Computed values

When the yttrium rhodium copper silicide YRhCuSi2 (I-4m2, tetragonal) is calculated with PBEsol, the volume is 15.7 Å³ per atom. We ran MACE-MPA-0 (machine-learned potential) on α-tantalum hemicarbide and found that its volume is 13.8 Å³ per atom. In the lab, it shows a volume of 13.77 Å³/atom (293 K, diffraction). When PdPtTe2 (C2/m) is calculated with r2SCAN, the volume is 21.9 Å³ per atom. We ran CHGNet 0.3.0 (machine-learned potential) on intermetallic VGa (Cmcm, orthorhombic) (+0.75% (001) biaxial strain) and found that its volume is 14.3 Å³ per atom. We ran LDA on Sc2InN3 (P-3m1) (+0.5% uniaxial strain along [0001]) and found that its volume is 11.3 Å³ per atom. When Zr2TiS3H3I3 (Cm, monoclinic) is calculated with rev-vdW-DF2, the volume is 19.0 Å³ per atom. We ran PBEsol on Pt2IrCu3 (P4/mmm) and found that its volume is 13.1 Å³ per atom. When the cesium potassium palladium hydride CsKPdH2 (I4mm, tetragonal) is calculated with r2SCAN, the volume is 24.5 Å³ per atom. When A15 V3Sn (-1% uniaxial strain parallel to [110]) is calculated with r²SCAN+rVV10, the volume is 14.9 Å³ per atom. Experimentally, unstrained V3Sn (Pm-3n) has a volume of 15.35 Å³/atom (diffraction). When Ag2HgSiS3Te (Cm, monoclinic) is calculated with r²SCAN+D3(BJ)-ATM, the volume is 23.9 Å³ per atom. When the lanthanum lutetium oxide La4Lu2O9 (P3m1, trigonal) is calculated with PBEsol, the volume is 14.8 Å³ per atom. When lithium tetrafluoroaluminate (Cmmm, orthorhombic) is calculated with PBEsol, the volume is 10.0 Å³ per atom. When In2Ga2S3Te (P3m1) is calculated with HSE06+D3(BJ), the volume is 25.1 Å³ per atom. When GaAl2BSb4 (Amm2) is calculated with r2SCAN, the volume is 26.4 Å³ per atom. When InGaSSe (R3m, rhombohedral) (-2% (0001) biaxial strain) is calculated with vdW-DF3-opt1, the volume is 24.2 Å³ per atom. When HSbS2 (C2/m) is calculated with BEEF-vdW, the volume is 24.1 Å³ per atom. We ran HSE06 on ordered Sn0.375Ge0.625 (P-4m2, tetragonal) (-0.75% (110) biaxial strain) and found that its volume is 27.1 Å³ per atom. When nickel monoaluminide (P213, cubic) is calculated with r2SCAN, the volume is 12.0 Å³ per atom. Experimentally, NiAl (Pm-3m) has a volume of 11.96 Å³/atom (diffraction). When Li4IClBr2 (I-4, tetragonal) is calculated with r²SCAN+D3(BJ)-ATM, the volume is 25.0 Å³ per atom. We ran PET-OMAD-S (machine-learned potential) on TiSi5Mo2Ru4 (I4/mmm, tetragonal) and found that its volume is 13.0 Å³ per atom. When Rb2HgGeSe4 (I-42m) is calculated with r²SCAN+SOC, the volume is 30.1 Å³ per atom. When ordered Mg0.25Cd0.75Te (P3m1, trigonal) (-1% uniaxial strain parallel to [1-100]) is calculated with HSE06, the volume is 34.8 Å³ per atom. We ran PBEsol on intermetallic MgCuNiAl (F-43m, cubic) and found that its volume is 13.1 Å³ per atom. We ran vdW-DF-cx on A15 Mo3Ge and found that its volume is 14.8 Å³ per atom.